First-principles data

CuFe3P4O16 (Pm) by r2SCAN+U+rVV10 => computed band gap 0.4 eV
In16TlSe7S16 (Pmm2) by HSEsol => computed band gap 1.0 eV
Rb2SrXeO6 (Fm-3m) by r2SCAN => computed band gap 2.6 eV
Y4C7 (P21/c) by HSE06 => computed band gap 0.3 eV
Ta2O5 (P2/m) by HSE06 => computed band gap 3.8 eV; vs measured: Ta2O5 (phase not stated): band gap 3.9 eV
Be3SiO (C2/c) by HSE06 => computed band gap 0.1 eV
TaFeBa2O6 (Fm-3m) by HSE06 => computed band gap 3.5 eV
BaSrLaFe2O6F (P4/nmm) by r2SCAN+U => computed band gap 2.7 eV
CdSe3I2 (P-1) by HSE06 => computed band gap 2.6 eV
AlMg2GeAs3Te (P21) by HSE06 => computed band gap 1.1 eV
InPS4 (I-4) by HSE06 => computed band gap 3.6 eV; vs measured: band gap 3.44 eV
GaGeSe (R-3m) by DD-RSH-CAM with spin-orbit coupling => computed band gap 1.2 eV
Mg16Zn16OTe31 (Cmm2) by HSEsol => computed band gap 1.9 eV
SnNi2Mg (Fm-3m) by HSE06 => computed band gap 0.0 eV
Si2CN4 (Aea2) by HSE06 => computed band gap 5.8 eV
RuTlTeO6 (P-31c) by r2SCAN => computed band gap 0.7 eV
InScTl2O4 (P2/m) by HSE06 => computed band gap 1.2 eV
TiMn3N4 (I-42m) by r2SCAN => computed band gap 0.0 eV
Cd2TeI2 (I-4m2) by HSE06 => computed band gap 2.4 eV
AuPtPd (P-3m1) by r2SCAN => computed band gap 0.0 eV
Re2Ag6O8TeSe (P21) by HSE06 => computed band gap 2.3 eV
Ti8OsSi15O48 (P1) by r2SCANh => computed band gap 2.0 eV
Ge6B7As6N7 (P-6) by HSE06 => computed band gap 1.7 eV
LiCuMgSiSe4 (I-4) by HSE06 => computed band gap 2.7 eV
Mg2Ni3Pt (R-3m) by r2SCAN => computed band gap 0.0 eV
In2SbTe (R3m) by r2SCAN+rVV10 => computed band gap 0.1 eV
ZnMgTlLiS4 (I-4) by HSE06 => computed band gap 2.7 eV
MnTi2O6 (Pbcn) by HSE06 => computed band gap 2.9 eV
Mg (P-6m2) by r2SCAN+rVV10 => computed band gap 0.0 eV; vs measured: Mg (hex, P63/mmc): band gap 0 eV (a metal, no gap)
Sr4IrO6 (R-3c) by r2SCAN => computed band gap 0.1 eV
Pb2Sb3O9Cl (R-3) by HSE06+D3 => computed band gap 3.7 eV
Mg26AgSe26At (R3m) by HSEsol => computed band gap 2.8 eV